Computed values

| Formula | Symmetry | Case | measured | Method | Remark | Result |
|---|---|---|---|---|---|---|
| (001) FePd7 surface | No. 139 | terminated by 2 Pd over 2 Pd and FePd and, on the other side, terminated by 2 Pd over FePd | - | r2SCAN meta-GGA | - | mean surface energy 1.70 J/m²; mean tensile surface stress averaged over directions 1.9 N/m |
| Sr2P2S6 | P21/c | S vacancy, site 4e at 0.36 0.5 0.26 | - | r2SCAN with HSE06 band edges | further charges may be stable | transition level above valence band (+2/+1) 0.32 eV; transition level below conduction band (+2/+1) 3.95 eV; transition level above valence band (+1/0) 0.80 eV; transition level below conduction band (+1/0) 3.47 eV |
| Sr2BiScO6 | No. 14 | antisite scandium on the bismuth sublattice (Sc_Bi) | - | HSE06 hybrid DFT | - | transition level above valence band (0/-2) 1.34 eV; transition level below conduction band (0/-2) 2.36 eV |
| CrCl2 | Pnnm | (100) surface, ending in Cl over Cr | - | r2SCAN+U | - | moment within spheres of topmost atoms (Cr) 3.41 μB |
| wurtzite AlN | P63mc | Be on Al's site, in the growth that favours it most | - | r2SCAN with HSE06 band edges | further charges may be stable | formation energy with Fermi level at valence band top (charge 0) 2.47 eV; formation energy with Fermi level at valence band top (charge -1) 3.75 eV |
| Si | - | defect pair of a substitutional carbon dopant and a substitutional boron dopant (C_Si–B_Si) | - | HSE06 hybrid DFT | - | binding energy (positive if they attract) (B_Si(-1) + C_Si(0) → B_Si–C_Si(-1)) -0.75 eV |
| Ir0.746Ni0.254 | No. 225 | substitutionally disordered alloy | - | r2SCAN meta-GGA | - | energy of formation 0.03 eV per atom |
| CuCr2O4 | No. 141 | - | volume 10.10 Å³/atom (293 K, diffraction) | r2SCAN meta-GGA | - | volume 10.0 Å³ per atom |
| LiTiF5 | No. 15 | substitutional aluminum impurity at the titanium site (Al_Ti) | - | r2SCAN with HSE06 band edges | further charges may be stable | transition level above valence band (0/-1) 3.44 eV; transition level below conduction band (0/-1) 2.93 eV |
| (20-1) CaCrOTe2 surface | No. 12 | terminated by half a layer of Cr over Te | - | r2SCAN meta-GGA | - | outer atoms move out from slab middle (Cr) -1.50 Å |
| ordered Hf0.5Zr0.5O2 | No. 7 | defect pair of a substitutional gallium impurity at the hafnium site and a substitutional aluminum impurity at the zirconium site (Ga_Hf–Al_Zr), ordered alloy | - | r2SCAN meta-GGA | the host may rearrange around Al_Zr–Ga_Hf(0) | transition level above valence band (0/-2) 0.53 eV |
| monoclinic HfO2 | No. 14 | defect pair of a substitutional lanthanum impurity at the hafnium site and a substitutional calcium impurity at the hafnium site (La_Hf–Ca_Hf) | - | PBE0 | the host may rearrange around Ca_Hf–La_Hf(-1); the host may rearrange around Ca_Hf(0) | binding energy (positive if they attract) (Ca_Hf(0) + La_Hf(-1) → Ca_Hf–La_Hf(-1)) 0.85 eV |